HfTe₂(001) surface (space group Fd3̄m, No. 227), slab thickness = 5.6 Å
functional: GGA-PBEsol
electron affinity: 4.74 eV

TlCsClI(110) surface (space group P4mm, No. 99), slab thickness = 6.8 Å
functional: r2SCAN+D3(BJ)
electron affinity: 1.31 eV

ZnCd₂Te₃(112̄0) surface (space group P3m1, No. 156), slab thickness = 9.0 Å
functional: GGA-PBEsol
electron affinity: 3.72 eV

ordered Sc₀.₂₅Al₀.₇₅N(010) surface (space group Cm, No. 8), slab thickness = 8.1 Å
functional: GGA-PBE
electron affinity: 2.48 eV

beta-GaSe (space group P6₃/mmc, No. 194), 2D sheet, thickness of 3 layers
functional: HSE06@PBE
electron affinity: 3.68 eV
measured: GaSe (phase not stated): electron affinity = 3.35 eV

orthorhombic GeS, 2D sheet, thickness of 2 layers
functional: rev-vdW-DF2
electron affinity: 3.71 eV
measured: GeS (Pnma): electron affinity = 4.11 eV (photoemission ionisation energy minus band gap)

ordered Sb₂Se₁.₅S₁.₅ (space group P2/m, No. 10), 2D sheet, 1 ML
functional: HSE06
electron affinity: 4.81 eV

NiPtK₄H₄(110) surface (space group P4/mmm, No. 123), slab thickness = 5.7 Å
functional: HSEsol
electron affinity: 1.55 eV

Al₃InSc₂N₆(101̄0) surface (space group P31m, No. 157), slab thickness = 14.8 Å
functional: GGA-PBEsol
electron affinity: 2.20 eV

HfO2 (space group P42/nmc), (100) surface, 19.7 Å film
functional: HSE06@PBE
electron affinity: 1.49 eV
measured: HfO2 (phase not stated): electron affinity = 2.5 eV

Al5GaTe2Se4, sheet
functional: LDA
remark: doubtful
electron affinity: 4.07 eV

ordered Si₀.₅Ge₀.₂₅Sn₀.₂₅(112̄0) surface (space group P3m1, No. 156), 8.1 Å thick hydrogen-passivated film
functional: LDA
electron affinity: 3.52 eV

TiBa₂O₄(001) surface (space group I4/mmm, No. 139), slab thickness = 20.2 Å
functional: r²SCAN
electron affinity: 1.15 eV

ScAlAs2 (space group R-3m), (11-20) surface, 3.8 Å film
functional: optB86b-vdW
electron affinity: 4.07 eV

AlBN2 (space group R3m), (11-20) surface, 4.3 Å film
functional: rev-vdW-DF2
electron affinity: 3.99 eV

CuPt-ordered In₀.₅Ga₀.₅P(112̄0) surface, slab thickness = 8.0 Å
functional: GGA-PBEsol
electron affinity: 4.06 eV

Bi₃Sb₃Se₄Te₅, Se_{Te}× defect (site 5 of 5) in a sheet, 30-atom simulation cell
functional: optB86b-vdW
remark: doubtful
electron affinity: 4.67 eV

B1 PbSe(001) surface, slab thickness = 9.3 Å
functional: WC
electron affinity: 3.87 eV
measured: PbSe (Fm-3m): electron affinity = 4.2 eV

AlN (space group Fm-3m), (001) surface, 8.1 Å film
functional: PBE0@PBE
electron affinity: 0.92 eV
measured: AlN (wurtzite, P63mc): electron affinity = 1.9 eV (298 K)

akimotoite (MgSiO₃), (0001) facet, slab thickness = 13.7 Å
functional: revTPSS
electron affinity: 0.77 eV

ZrNCl, V_{Zr}× defect in a sheet, 24-atom simulation cell
functional: revTPSS
remark: doubtful: the run may have ended in a false, metastable or unconverged electronic or spin state
electron affinity: 6.44 eV

rock-salt ZnO(001) surface (space group Fm3̄m, No. 225), slab thickness = 10.7 Å
functional: vdW-DF-cx
electron affinity: 3.90 eV
measured: ZnO (P63mc): electron affinity = 4.2 eV (approximate value)

B1 RbCl(001) surface, slab thickness = 13.1 Å
functional: LDA
electron affinity: 1.67 eV
measured: RbCl (Fm-3m): electron affinity = 0.5 eV (film, photoelectric yield with synchrotron radiation)

Ga₃PAs₂(101̄0) surface (space group P6₃mc, No. 186), slab thickness = 3.4 Å
functional: r2SCAN+D3(BJ)
electron affinity: 3.34 eV